When orthorhombic Cd₂Sn₂AsP₃ in Fmm2 is calculated with GGA-PBE, the volume is 27 A^3/atom.
We ran revPBE on SC16 GaAs in Pa-3 (at 4 GPa) and found that its volume is 21 A^3/atom. Experiment gives GaAs (F-43m) at ambient pressure a volume of 22.59 Å³/atom (diffraction).
When tetragonal NaLaTi₂O₆ (sodium lanthanum titanate) in P4/mmm is calculated with PET-OMat-S+D3(BJ) (machine-learned potential), the volume is 12 A^3/atom.
We ran GGA-PBEsol on trigonal PbSi₅C₆ in P3m1 and found that its volume is 11 A^3/atom.
We ran GGA-PBE on tetragonal lead rhodium oxide (Pb₂Rh₂O₅) in P4/mmm and found that its volume is 14 A^3/atom.
We ran PBE+D3(BJ) on B3 aluminum arsenide (+3% axial strain in the [001] direction) and found that its volume is 23 A^3/atom. In the lab, unstrained AlAs (F-43m) shows a volume of 22.67 Å³/atom (diffraction).
When monoclinic ordered Ba₀.₅Ca₀.₅Si₂ in P2/m (+1% axial strain in the [010] direction) is calculated with GGA-PBE, the volume is 24 A^3/atom.
We ran DFT-LDA on GaAlNP in R3m and found that its volume is 15 A^3/atom.
We ran GGA-PBEsol on tetragonal cobalt nickel antimonide (Co₃Ni₃Sb₂) in P4mm (-0.5% axial strain in the [100] direction) and found that its volume is 12 A^3/atom.
We ran PET-MAD-S 1.6 (machine-learned potential) on MgNi in Pm-3m and found that its volume is 14 A^3/atom.
We ran GGA-PBE on CuAu-I ordered InGaAs2 in P-4m2 and found that its volume is 27 A^3/atom.
We ran GFN1-xTB (tight binding) on ZrTi3O8 in P-4m2 (-1.5% uniaxial strain along [110]) and found that its volume is 11 A^3/atom.